Simulation summary

At the PET-OMat-S (machine-learned potential) level, B2 ruthenium aluminide in Pm3̄m ([110], [001] shear strain component = +3%) (remark: without LO-TO splitting) shows a top zone-centre optical mode of 327 1/cm.
At the DFT (PBE) level, hexagonal beryllium (Be) in P6₃/mmc (remark: without LO-TO splitting) shows a top zone-centre optical mode of 691 1/cm.
According to DFT (PBEsol), tetragonal Rb₃NbO₈ in I4̄2m (remark: without LO-TO splitting) has a top zone-centre optical mode of 913 1/cm. When it is measured, the highest zone-centre phonon is 838 cm⁻¹ (powder, Raman).
According to DFT (PBEsol), trigonal ordered Ga₀.₅In₀.₅P in P3m1 (remark: without LO-TO splitting) has a top zone-centre optical mode of 352 1/cm. When Ga0.5In0.5P (alloy, F-43m) is measured, the highest zone-centre phonon is 372 cm⁻¹ (infrared transmission).
According to DFT (PBEsol), rhombohedral ordered Ga₀.₅In₀.₅N in R3m (remark: without LO-TO splitting) has a top zone-centre optical mode of 647 1/cm.
According to PET-OMat-S+D3(BJ) (machine-learned potential), rock-salt barium sulphide in Fm3̄m (remark: without LO-TO splitting) has a top zone-centre optical mode of 147 1/cm. As measured, it has a highest zone-centre phonon of 150 cm⁻¹ (infrared reflection TO mode).
At the DFT (PBEsol) level, zinc-blende aluminum arsenide in F4̄3m ((111) in-plane biaxial strain of -1%) (remark: without LO-TO splitting) shows a top zone-centre optical mode of 360 1/cm. In the lab, unstrained AlAs (zinc blende, F-43m) shows a highest zone-centre phonon of 363 cm⁻¹ (Raman).
At the DFT (PBEsol) level, tetragonal Al₂NP in P4̄m2 (remark: without LO-TO splitting) shows a top zone-centre optical mode of 533 1/cm.
At the PET-OMat-S+D3(BJ) (machine-learned potential) level, trigonal ScYGaN₃ in P3m1 (remark: without LO-TO splitting) shows a top zone-centre optical mode of 617 1/cm.
At the PET-MAD-S 1.6 (machine-learned potential) level, cubic WV₂ in Fd3̄m (remark: without LO-TO splitting) shows a top zone-centre optical mode of 397 1/cm.
According to DFT (PBEsol), luzonite Cu₃AsS₄ (remark: without LO-TO splitting) has a top zone-centre optical mode of 329 1/cm.
According to DFT-LDA, cubic strontium chloride (+3% (001) biaxial strain, out-of-plane dimension fixed) (remark: without LO-TO splitting) has a top zone-centre optical mode of 189 1/cm.
According to DFT (PBEsol), alpha-zirconium in P6₃/mmc (pressure: 4.5 GPa) (remark: without LO-TO splitting) has a top zone-centre optical mode of 182 1/cm.
At the DFT (PBEsol) level, rock-salt calcia (pressure: 15 GPa) (remark: without LO-TO splitting) shows a top zone-centre optical mode of 349 1/cm. When CaO (Fm-3m) at ambient pressure is measured, the highest zone-centre phonon is 311 cm⁻¹.
According to EAM (force field), MoTaW2 in P4mm (remark: without LO-TO splitting) has a top zone-centre optical mode of 219 1/cm.
At the DFT (PBEsol) level, tetragonal TiCd in P4/nmm (remark: without LO-TO splitting) shows a top zone-centre optical mode of 276 1/cm.
According to DFT (PBEsol), rhombohedral PtGeO₂ in R3̄m (remark: without LO-TO splitting) has a top zone-centre optical mode of 523 1/cm.
According to DFT (PBEsol), WC-type niobium mononitride ((112̄0) in-plane biaxial strain of +2%) (remark: without LO-TO splitting) has a top zone-centre optical mode of 507 1/cm.
At the EAM (force field) level, NiWMoAl in F-43m (remark: without LO-TO splitting) shows a top zone-centre optical mode of 280 1/cm.
At the PET-OMat-S (machine-learned potential) level, tetragonal HfZr₂N₃ in I4/mmm (remark: without LO-TO splitting) shows a top zone-centre optical mode of 487 1/cm.
According to DFT (PBE), Mo3Ag in Pm-3m (remark: without LO-TO splitting) has a top zone-centre optical mode of 228 1/cm.
According to MACE-MPA-0 (machine-learned potential), trigonal TaNbSi in P3m1 (remark: without LO-TO splitting) has a top zone-centre optical mode of 304 1/cm.
At the SevenNet-0 (machine-learned potential) level, CrB-type niobium monoboride (-0.5% [010] uniaxial strain) (remark: without LO-TO splitting) shows a top zone-centre optical mode of 587 1/cm.
According to DFT-LDA, alpha-aluminium hydride (pressure: 4.5 GPa) (remark: without LO-TO splitting) has a top zone-centre optical mode of 1976 1/cm.